crystal & space group & case & theory & remark & cell volume per atom [Å3/atom] & measured \\
\hline
CuPdLaY & F-43m & - & HSE & - & 23 & - \\
chromium monogermanide (CrGe) & P2$_1$3 & (001) biaxial strain, ε = +0.5% & r²SCAN & - & 14 & - \\
K$_3$CsCl$_4$ & Cmmm & - & MACE-MPA-0 (machine-learned potential) & - & 35 & - \\
tantalum tetratelluride (TaTe$_4$) & P4/mcc & uniaxial strain ∥ [001]: +1.6% & PET-OMAD-S (machine-learned potential) & - & 29 & unstrained TaTe4 (P4cc): volume = 28.89 Å³/atom (diffraction) \\
NbLi$_3$S$_3$Te & R3m & - & GGA-PBEsol & - & 29 & - \\
CuInSe2 & P-4m2 & -3% biaxial strain in the (001) plane & GGA-PBEsol & - & 24 & unstrained CuInSe2 (I-42d): volume = 24.30 Å³/atom (293 K, diffraction) \\
Zr$_3$SSe$_5$ & P3m1 & pressurized to 1 GPa & PET-OMAD-S+D3(BJ) (machine-learned potential) & - & 22 & - \\
TaCa$_3$O$_4$ & P2/c & - & GGA-PBEsol & - & 12 & - \\
Mo4CoSi & I422 & - & MACE-MPA-0 (machine-learned potential) & - & 14 & - \\
chalcopyrite beryllium silicon nitride & - & (110) biaxial strain, ε = -1% & PET-MAD-S 1.6 (machine-learned potential) & - & 8 & unstrained BeSiN2 (Pna21): volume = 8.36 Å³/atom (diffraction) \\
PtW & Pmma & - & HISS & - & 15 & - \\
famatinite-type Cu$_3$AsSe$_4$ & - & - & r²SCAN & - & 21 & - \\
ScMn5 & F-43m & - & LDA & not the ground state; doubtful & 12 & - \\
Cd$_2$SrRb$_2$S$_4$ & C2/m & (001) biaxial strain, ε = +2% & r²SCAN & - & 30 & - \\
KNaSeO$_4$ & I-4 & - & HSE & - & 21 & - \\
Fe5Pt & Cmmm & - & PET-OMat-S (machine-learned potential) & - & 13 & - \\